HSEsol gives Yb2Ni12P7 (P-6, #174) a Debye temperature of 418 K.

DFT (r2SCAN) predicts that andradite garnet Ca3Fe2Si3O12 has a volume of 11.0 Å³/atom. As measured, Ca3Fe2Si3O12 (Ia-3d) has a volume of 10.95 Å³/atom (200 K, diffraction).

DFT (PBE) predicts that O'3-NaNiO2 (C2/m) has an isotropic shear modulus of 63.8 GPa, an isotropic Young's modulus of 160 GPa, an isotropic Poisson's ratio of 0.254, an elastic constant C11 of 152 GPa, an elastic constant C12 of 82.8 GPa and an elastic constant C13 of 53.0 GPa.

r²SCAN+D3 gives scheelite-type KIO4 a lattice constant a of 5.700 Å and a lattice constant c of 12.369 Å. When it is measured, a = 5.75, c = 12.63 Å (tetragonal).

r²SCANh gives TiN an isotropic shear modulus of 209 GPa, an isotropic Young's modulus of 512 GPa, an isotropic Poisson's ratio of 0.224, an elastic constant C11 of 639 GPa, an elastic constant C12 of 144 GPa and an elastic constant C13 of 144 GPa. When it is measured, the shear modulus is 192 GPa (cubic), the Young's modulus is 345 GPa, the Poisson's ratio is 0.25, the C11 is 631 GPa (cubic) and the C12 is 165 GPa (cubic).

PBE+D3 gives Cu2MgSiS4 (Pmn21, #31) a calculated band gap of 1.83 eV. Experimentally, it has a band gap of 3.2 eV (powder, UV/Vis/NIR diffuse reflectance).

HSEsol predicts that Mo has a bulk modulus of 303 GPa. Measurements on Mo (Im-3m) find a bulk modulus of 261 GPa (fiber).

hybrid DFT (HSE06) gives CdMoTeO6 (P-421m, #113) a formation energy of -1.49 eV/atom.

SCAN predicts that CdO (Fm-3m, #225) has a volume of 13.0 Å³/atom. Experiment gives it a volume of 12.95 Å³/atom (diffraction).

DFT (PBEsol) gives schreibersite (Fe3P) an elastic constant C33 of 356 GPa, an elastic constant C44 of 102 GPa and an elastic constant C66 of 108 GPa.

r²SCAN0 predicts that ZnSe has a highest phonon at Γ with LO-TO splitting of 257 cm⁻¹ and a LO phonon at Γ of 257 cm⁻¹. As measured, ZnSe (F-43m) has a zone-centre LO phonon of 251 cm⁻¹ (zincblende).

DFT (LDA) gives cubic GaV4S8 a magnetic moment of 0.00 μB/atom. As measured, it has a saturation moment per atom of 0.062 μB.

rev-vdW-DF2 gives C49 ZrSi2 an isotropic shear modulus of 97.0 GPa, an isotropic Young's modulus of 232 GPa, an isotropic Poisson's ratio of 0.197, an elastic constant C11 of 238 GPa, an elastic constant C12 of 77.6 GPa and an elastic constant C13 of 87.9 GPa. Experimentally, it has a Young's modulus of 262.82 GPa (293 K) and a Poisson's ratio of 0.22.

HSEsol predicts that Fe3Si (Fm-3m) has a spin moment of Fe of 2.88 μB. When it is measured, the ordered moment is 2.23 μB (DO3, for Fe, D site, 8 nearest Fe neighbours, neutron diffraction).

r²SCAN0 gives EuCd2P2 (P-3m1, #164) a volume of 23.4 Å³/atom.

PET-OMAD, harmonic, on a structure that the potential relaxed and DFT didn't gives cubic BAs (F-43m, #216) (remark: without LO-TO splitting) a highest zone-center phonon of 688 cm-1. Measurements on it find a highest zone-centre phonon of 698 cm⁻¹ (zinc blende, single crystal, 294 K, Raman spectroscopy).